Computed values

tetragonal F8Na2U in I4/mmm, +2.4% (001) biaxial strain by HSE06 -> calculated energy gap 4.89 eV
cubic Cl4Si in I-43m, under an applied pressure of 0.5 GPa by HSE06+BSE -> median of the optical transition energies 9.772 eV
hexagonal Co2InY in P63/mmc by PBEsol+DMFT -> largest screened d-shell local moment in the paramagnetic phase 0.678 μB, largest instantaneous d-shell magnetic moment 1.542 μB, effective mass enhancement 2.266
orthorhombic CoMnV6 in Cmmm, -0.75% (010) biaxial strain by HISS -> calculated energy gap 0.00 eV
monoclinic C4S6 in P21/c, under an applied pressure of 6 GPa by r2SCAN+D3(BJ) -> directional harmonic mean hole mass ⟨1/mh*⟩⁻¹ 0.791 m_e
GaS in Fm-3m by MS-B86bl -> DOS within ~0.2 eV of EF 0.421 states/eV per atom, average vF 8.542 10⁵ m/s
orthorhombic AlCo3Mn2 in Cmmm, ε = +1% along [001], all other strain components zero by PBEsol -> average nearest-neighbour interatomic distance 2.430 Å, shortest Al–neighbor distance in the first coordination shell 2.442 Å, longest Al–neighbour distance in the first coordination sphere 2.870 Å
orthorhombic HSScSe in Cmc21 by r2SCAN+D3(BJ) -> calculated energy gap 1.30 eV
orthorhombic AlCu3Pt2TaTi in Pmm2, -3% (001) biaxial strain by HSE06 -> DOS within ~0.2 eV of EF 0.398 states/eV per atom
Nb3Al2 in P4/mbm, at 10 GPa by WC -> calculated energy gap 0.00 eV
2H-Se2W, [1-100], [11-20] shear strain component = +1.12% by GFN1-xTB (tight binding) -> calculated energy gap 1.35 eV; vs observed: unstrained Se2W (layer-type, P63/mmc): band gap = 1.2 eV
tetragonal Fe2Nb4NiPtSn4 in I-4 by PBEsol -> calculated energy gap 0.49 eV
hexagonal GaHNaSb in P63mc by HLE16 -> effective mass of electrons 0.10 m_e
hexagonal MoNb2S8Ta in P-6m2, +3% uniaxial deformation along [1-100] by rev-vdW-DF2 -> calculated energy gap 0.00 eV
C2H6O6 in P21/c by HSE06+D3 -> volume 8.2 A^3/atom; vs observed: volume = 8.71 Å³/atom (100 K, diffraction)
cubic F3Mn in Pm-3m, AFM, alternating (110) planes by PBEsol -> volume 14.1 A^3/atom; vs observed: F3Mn (C2/c): volume = 12.55 Å³/atom (diffraction)